LiGaCl4 (I-4), at 1 GPa; DFT-HSE06; calculated direct gap Eg,dir: 6.304 eV
Pb3Mg2S5 (C2/m), on the lattice of Pb3Cd2S5; DFT-HSE06; calculated direct gap Eg,dir: 2.002 eV
C7H7NO2S4 (P21/c), at 1 GPa; PBEsol+D3(BJ); calculated direct gap Eg,dir: 1.243 eV
CS2 (P42/mnm), at 4 GPa; rVV10; calculated direct gap Eg,dir: 2.123 eV
SnS2 (Fd-3m), +3.6% shear strain between [001] and [110]; DD-r²SCANH; calculated direct gap Eg,dir: 2.367 eV [observed: unstrained SnS2 (P-3m1): smallest direct gap 2.88 eV (optical measurement)]
CaF6Te (C2/m, No. 12); DFT-HSE06; calculated direct gap Eg,dir: 5.739 eV
F5GeK2NaO (I4mm, No. 107), +2.25% (110) biaxial strain, out-of-plane dimension fixed; GW (G0W0 from r²SCAN); calculated direct gap Eg,dir: 7.146 eV
BeGa2SiN4 (I-42m); mBJ; calculated direct gap Eg,dir: 4.501 eV
C4H5N2O3P (P21/c), at 2 GPa; DFT-r2SCAN; calculated direct gap Eg,dir: 2.642 eV
Ca2GeS4 (P21/m); DFT-PBEsol; calculated direct gap Eg,dir: 2.073 eV
F3NO4Sn3 (R3, No. 146); LAK; calculated direct gap Eg,dir: 2.092 eV
Cu3O4V (I-42m, No. 121); r²SCANh; calculated direct gap Eg,dir: 1.482 eV [observed: optical gap 1.17 eV (roughly, at an unstated temperature, by diffuse reflectance, on a powder)]
LiSe2Yb (R-3m, No. 166), fixed LiYbS2 cell; DFT-r2SCAN (remark: 4f levels left out); calculated direct gap Eg,dir: 3.078 eV
BeHg3Te5Zn (Pm, No. 6), ε_biax = -1% in the (001) plane; PBE0; calculated direct gap Eg,dir: 1.386 eV
PbPtO3 (Cmcm); DFT-HSE06; calculated direct gap Eg,dir: 1.748 eV
B4P3Sb (Amm2, No. 38); DFT-HSE06; calculated direct gap Eg,dir: 1.218 eV
H6Li2Pt (Fm-3m, No. 225), uniaxial strain ∥ [110]: -1%; DFT-r2SCAN; calculated direct gap Eg,dir: 4.830 eV
C14H8N2 (P21, No. 4), P = 1.5 GPa; HSE06+D3(BJ) (remark: doubtful: the cell isn't fully relaxed); calculated direct gap Eg,dir: 3.398 eV; hole eff. mass (directional harmonic avg.): 2.134 mₑ
ZnInGaSe3Te (P1), +2.4% uniaxial strain along [100], other dimensions held; DFT-HSE06; calculated direct gap Eg,dir: 1.906 eV; hole eff. mass (directional harmonic avg.): 0.360 mₑ; E_strained − E_unstrained: 2.037 meV atom⁻¹; axial stress under uniaxial loading (tensile positive): 1.179 GPa
chalcopyrite AgAlTe2; DD-r²SCANH; calculated direct gap Eg,dir: 2.267 eV [observed: band gap 2.3 eV]
Cl6HfIn2 (P-3m1, No. 164); DFT-HSE06; calculated direct gap Eg,dir: 4.188 eV
Ga7InSSe7 (P3m1, No. 156), P = 6 GPa; rev-vdW-DF2; calculated direct gap Eg,dir: 0.868 eV
MoS4Sr (I41/amd, No. 141); DFT-HSE06; calculated direct gap Eg,dir: 1.883 eV; hole eff. mass (directional harmonic avg.): 1.905 mₑ
BaSr2CaS4 (Cmmm), -2% biaxial strain in the (001) plane; MS0; calculated direct gap Eg,dir: 2.864 eV
Na4Y2ScInS8 (C2/m); mBJ; calculated direct gap Eg,dir: 2.455 eV
HfZrS2Se2 (C2/m); HSE06+D3(BJ); calculated direct gap Eg,dir: 1.167 eV
α-GeTe (R3m), +3% shear strain between [1-100] and [11-20]; DFT-HSE06; calculated direct gap Eg,dir: 1.005 eV; E_strained − E_unstrained: 2.995 meV atom⁻¹; shear stress component: 1.159 GPa
rhombohedral perovskite KNbO3, ε_biax = -1% in the (10-10) plane; GW (G0W0 from LDA); calculated direct gap Eg,dir: 4.210 eV
CaZrSeO6 (P312), +1.6% biaxial strain in the (11-20) plane, other dimensions held; DFT-HSE06; calculated direct gap Eg,dir: 4.004 eV; E_strained − E_unstrained: 4.520 meV atom⁻¹; mean in-plane stress (negative in compression): 3.504 GPa
NiAs-type BaO (P63/mmc), on the lattice of RaO; DFT-HSE06; calculated direct gap Eg,dir: 3.857 eV; median photon energy hν for optical transitions: 8.570 eV [observed: unstrained BaO (NaCl type, Fm-3m): smallest direct gap 3.98 eV (single crystal, 2 K, direct gap at X point)]
As2BGa (R3m, No. 160); DFT-HSE06; calculated direct gap Eg,dir: 0.935 eV
orthorhombic GeS; r²SCAN+rVV10; calculated direct gap Eg,dir: 1.263 eV [observed: smallest direct gap 1.59 eV (single crystal, 295 K, photoreflectance)]